When ZrO₂ (zirconium oxide) (P4₂/nmc) (+3.6% uniaxial strain along [110]) is calculated with PBEsol, the lowest optical phonon frequency at Γ (imaginary shown as negative) is 66.50 cm⁻¹, the ε∞ (isotropic average) is 5.627 and the n∞ (orientational average) is 2.372. Measurements on ZrO2 (tetragonal, P42/nmc) find a refractive index of 2.05 (film, visible region, approximate). Measurements on unstrained ZrO2 (tetragonal, P42/nmc) find an electronic permittivity of 4.9 (average over directions).

We ran PET-MAD-S 1.6 (machine-learned potential) on ZnCdGa₄Se₈ (C2) and found that its cell volume per atom is 25 Å³/atom.

When La₂GaScO₆ (P4/mmm) is calculated with LDA, the crystal density is 6.749 g/cm³, the nearest-neighbor distance averaged over all atoms is 2.090 Å, the lattice parameter along the a axis is 3.937 Å, the lattice constant c is 7.754 Å and the average nearest-neighbor distance at the 6-coordinate Sc site is 1.983 Å.

We ran LDA on ordered W₀.₇₅Mo₀.₂₅ (P2/m) (+0.75% uniaxial strain along [100]) and found that its density of states within about 0.2 eV of the Fermi energy is 0.496 states/eV per atom and its longitudinal stress in uniaxial tension (+) or compression (−) is 2.724 GPa.

When Sr₃HfTi₂O₉ (P4/mmm) is calculated with LDA, the electron effective mass m* is 0.61 m_0.

We ran r²SCAN on BaSrPb₂O₆ (Pmma) (Pmma order with 33% unlike pairs) and found that its ΔE vs. Imm2 order is 1.916 meV atom⁻¹.

When BaCd2S3 (Cmmm) is calculated with PBEsol, the crystal density is 4.694 g/cm³, the nearest-neighbor distance averaged over all atoms is 2.626 Å, the lattice parameter along the a axis is 5.199 Å, the unit cell dimension b is 15.07 Å, the lattice constant c is 4.139 Å and the average nearest-neighbor distance at the 8-coordinate Ba site is 3.287 Å.

When MoVTe₄ (P-6m2) is calculated with rev-vdW-DF2, the density of states within about 0.2 eV of the Fermi energy is 0.299 states/eV per atom, the spin polarization near EF is -25.27 % and the maximum site-projected spin moment is 0.862 Bohr magnetons.

We ran rigid-ion Morse (force field) on cubic BZO (Pm-3m) (started as Pm-3m) and found that its shear modulus (VRH average) is 104.3 GPa, its Young's modulus (Voigt–Reuss–Hill average) is 262.3 GPa, its elastic constant C11 is 375.9 GPa, its elastic constant C12 is 82.81 GPa, its elastic constant C44 is 82.80 GPa and its ν (Hill average) is 0.258. Experiment gives it a shear modulus of 103 GPa, a Young's modulus of 240.5 GPa (polycrystal, 96% dense, 298 K) and a Poisson's ratio of 0.31.

When Be₃MgO₄ (I-42m) (-1% biaxial strain in the (100) plane) is calculated with PBE, the strain energy per atom is 1.485 meV atom⁻¹ and the average in-plane stress (tensile positive) is -2.744 GPa.

We ran r²SCAN on ordered Sn₀.₅Si₀.₅O₂ (P321) and found that its mh* (harmonic average over directions) is 1.544 m_0.

When Mg₄As₂Se (P-6m2) is calculated with PET-OMat-S (machine-learned potential) (remark: doubtful: the cell is unstable against strain in DFT), the elastic constant C11 is 66.41 GPa, the elastic constant C12 is 38.37 GPa, the elastic constant C13 is 19.02 GPa, the elastic constant C33 is 76.37 GPa and the elastic constant C44 is -0.04 GPa.